First-principles data

rhombohedral Cs3RbSc4S8 (R3m) was studied in GGA-PBEsol (remark: doubtful), where its hole effective mass m_h* harmonically averaged over directions equals 0.546 m₀.
Within HSE, tetragonal Ir3CuAl4 (P4/mmm) is found to have a D(E) averaged from about 0.4 eV below to about 0.4 eV above E_F of 0.147 states/eV per atom.
Within r²SCAN, the (100) surface of tetragonal CoAl3 (P42/mnm) (12.4 Å thick film) is found to have a D(E) averaged from about 0.2 eV below to about 0.2 eV above E_F of 0.460 states/eV per atom.
The (11-20) surface of CaSn2Te3 (P-3m1) (4.5 Å film) was studied in r²SCAN, where its surface energy per unit area equals 0.23 J/m2.
The (11-20) surface of trigonal AlBNP (P3m1) (6.3 Å thick film) was studied in r²SCAN, where its surface energy per unit area equals 1.41 J/m2.
Within r²SCAN, an Ag-for-In substitution in rhombohedral MgPd3In3 (R-3m) (substitution level 1/12) (remark: doubtful) is found to have a ΔE_sub of 0.47 eV.
Within SOGGA, a Cu-for-Zn substitution in orthorhombic Zn2AlNO2 (Cmc21) (substitution level 1/12) (remark: doubtful: it includes the strain energy of another functional's geometry) is found to have a ΔE_sub of 2.42 eV.
Within r²SCAN+rVV10, tetragonal K2MnI5 (I4mm) is found to have a largest atomic spin magnetic moment of 4.084 Bohr magnetons.
PdAu3 (Pmm2) was studied in HSE, where its D(E) averaged from about 0.4 eV below to about 0.4 eV above E_F equals 0.253 states/eV per atom.
A neutral Cs vacancy defect in cubic Cs2KCrBr6 (Fm-3m) (30-atom simulation cell) was studied in HSE, where its calculated largest energy gap near the Fermi level equals 3.022 eV, its calculated E_LUMO − E_HOMO equals 0.000 eV, its total spin moment m_s of the cell equals 10 Bohr magnetons and its largest atomic spin magnetic moment equals 2.969 Bohr magnetons.
Within HSE06+D3, Te2BiAsCl2 (Cm) is found to have a calculated E_g of 1.51 eV.
A Pb-for-Bi substitution (site 2 of 3) in tetragonal BaSrMg2Bi4 (I4mm) (substitution level 1/20) was studied in GGA-PBEsol (remark: doubtful), where its ΔE_sub equals 1.00 eV.
Within r²SCAN, a neutral Pd vacancy defect in tetragonal MgPd2Cu (P4/mmm) (vs. pure elements, 32 atoms/cell) is found to have a formation energy E_f of 1.54 eV.
A Sb-for-Ti substitution in tetragonal Li2Ag2TiS4 (I-42m) (substitution level 1/4) was studied in MS0 (remark: doubtful: it includes the strain energy of another functional's geometry), where its ΔE_sub equals 5.70 eV.
A Cu-for-Cd substitution in orthorhombic Cd2GeAs4 (Pnma) (substitution level 1/8) was studied in PET-OMAD-S+D3(BJ) (machine-learned potential), where its ΔE_sub equals 0.45 eV.
A neutral Si vacancy defect (4-fold site) in tetragonal La2Pt4InSi3 (P-4m2) (vs. pure elements, 30 atoms/cell) was studied in HSE (remark: doubtful: it includes the strain energy of another functional's geometry), where its formation energy E_f equals 1.58 eV.
Within HSE, a neutral O vacancy defect (site 7 of 10) in triclinic TaNbV2O10 (P1) (28-atom simulation cell) is found to have a calculated largest energy gap near the Fermi level of 2.062 eV, a calculated E_LUMO − E_HOMO of 2.062 eV, a total spin moment m_s of the cell of 2 Bohr magnetons and a largest atomic spin magnetic moment of 0.820 Bohr magnetons.
Within mBEEF, N substituting for O (3-fold site) in LiH3O2 (C2/m) (1 in 16) is found to have a total spin moment m_s of the cell of 1 Bohr magnetons and a largest atomic spin magnetic moment of 0.327 Bohr magnetons.
The (11-20) surface of rhombohedral Nb3WC4 (R-3m) (6.3 Å thick film) was studied in PET-OMat-S (machine-learned potential), where its surface energy per unit area equals 2.46 J/m2.
A Bi-for-Te substitution (site 7 of 8) in triclinic Hg10SSeTe8 (P1) (substitution level 1/16) was studied in LDA (remark: doubtful: the moment doesn't fit the electron count, so bands are partly filled on this k-mesh), where its total spin moment m_s of the cell equals 0.539 Bohr magnetons and its largest atomic spin magnetic moment equals 0.171 Bohr magnetons.
Within r²SCAN+SOC, tetragonal TiRhPdGa (I-4m2) is found to have a D(E) averaged from about 0.4 eV below to about 0.4 eV above E_F of 0.501 states/eV per atom.
Within LDA, a neutral Cd vacancy defect (site 1 of 4) in rhombohedral Cd4Zn3S6Se (R3m) (42-atom simulation cell) (remark: doubtful) is found to have a total spin moment m_s of the cell of 0.384 Bohr magnetons and a largest atomic spin magnetic moment of 0.096 Bohr magnetons.
The (10-10) surface of hexagonal TiNb2C (P63/mmc) (10.6 Å thick film) was studied in r²SCAN, where its work function φ equals 3.39 eV.
An As-for-Se substitution (site 2 of 4) in trigonal Mo2CrS2Se4 (P3m1) (substitution level 1/16) was studied in LDA, where its calculated E_LUMO − E_HOMO equals 0.000 eV.
A sheet of In2ZrI6 (R-3) (4 layers) was studied in r²SCAN+rVV10, where its energy of cleavage equals 0.22 J/m2.
Within r²SCAN, orthorhombic FeNiB (Pmma) is found to have a D(E) averaged from about 0.4 eV below to about 0.4 eV above E_F of 0.634 states/eV per atom, a spin polarization P close to the Fermi level of -59.18 % and a largest atomic spin magnetic moment of 2.685 Bohr magnetons.
Within HSE, triclinic Na4NiTeO6 (P-1) is found to have an a of 5.402 Å, a b lattice parameter of 5.664 Å and a c lattice constant of 9.558 Å. Experiment gives Na4NiTeO6 (P-1) a = 5.405, b = 5.668, c = 9.565 Å (293 K, X-ray diffraction, on the paper's own axes).
Within r²SCAN, a neutral Al-on-As antisite (next to 6 In) in In2AlAs3 (P-3m1) (24-atom cell, from the pure elements) (remark: doubtful) is found to have a formation energy E_f of 1.04 eV.
The (100) surface of monoclinic ZrAg5 (C2/m) (13.1 Å thick film) was studied in optB88-vdW, where its work function φ equals 4.39 eV.
Within r²SCAN, a neutral Ca antisite on the Pt site (next to 3 Ca, 2 Ga and 4 Sn) in monoclinic Ca2Pt2GaSn3 (Cm) (32-atom simulation cell) is found to have a D(E) averaged from about 0.4 eV below to about 0.4 eV above E_F of 0.356 states/eV per atom.
Within r²SCAN-L, the (0001) surface of trigonal CoNi2 (P-3m1) (6.0 Å thick film) is found to have a work function φ of 4.72 eV.
hexagonal LaNi4Ga6 (P-6m2) was studied in OFR2, where its formation enthalpy equals -0.49 eV per atom.